Computed values

We ran MACE-MPA-0 (machine-learned potential) on KScHf2O6 [Pmm2] (remark: without LO-TO splitting) and found that its top zone-centre optical mode is 764 cm^-1. We ran PET-OMat-S (machine-learned potential) on TiPdNi2Si8 [Cmmm] and found that its Voigt–Reuss–Hill shear modulus is 52.27 GPa and its Young's modulus (Voigt–Reuss–Hill average) is 137.6 GPa. Measurements on SiO2 (P3221) at ambient pressure find a highest zone-centre phonon of 1157 cm⁻¹ (1.5 K, infrared reflectivity fit). When alpha-quartz SiO2 [P3221] (at 6 GPa) is calculated with DFT (PBE) (remark: without LO-TO splitting), the top zone-centre optical mode is 1115 cm^-1. In the lab, ScN (Fm-3m) shows a volume of 10.94 Å³/atom (diffraction). We ran DFT (PBEsol) on h-scandium mononitride and found that its volume per atom is 13.2 A^3/atom. We ran DFT (PBEsol) on Nb3TaN4 [No. 187] and found that its volume per atom is 10.6 A^3/atom. We ran PW91 on BaTaO3 [Pm-3m] (+1.5% biaxial strain in the (111) plane) and found that its density of states within about 0.2 eV of the Fermi energy is 0.251 states/eV per atom. We ran DFT-LDA on a nanosheet of vanadium(IV) sulfide and found that its density of states within about 0.2 eV of the Fermi energy is 0.768 states/eV per atom and its largest local magnetic moment (spin contribution) is 0.000 μ_B. When FeS2 (Pnnm) is measured, the volume is 13.61 Å³/atom (diffraction). When marcasite iron disulphide is calculated with PW91, the volume per atom is 13.7 A^3/atom. When unstrained ZrO2 (P42/nmc) is measured, the volume is 11.16 Å³/atom (diffraction). When ZrO2 [P42/nmc] (+1.5% biaxial strain in the (001) plane) is calculated with MACE-MPA-0 (machine-learned potential), the volume per atom is 12.0 A^3/atom. We ran DFT (PBEsol) on In4La3Ca [No. 107] and found that its calculated bandgap energy is 0.00 eV. We ran rev-vdW-DF2 on HfZrO4 [Cmmm] and found that its volume per atom is 12.6 A^3/atom. We ran DFT (PBEsol) on Si2CGe [No. 160] (+1% uniaxial strain along [0001], other dimensions held) and found that its density of states within about 0.2 eV of the Fermi energy is 0.228 states/eV per atom.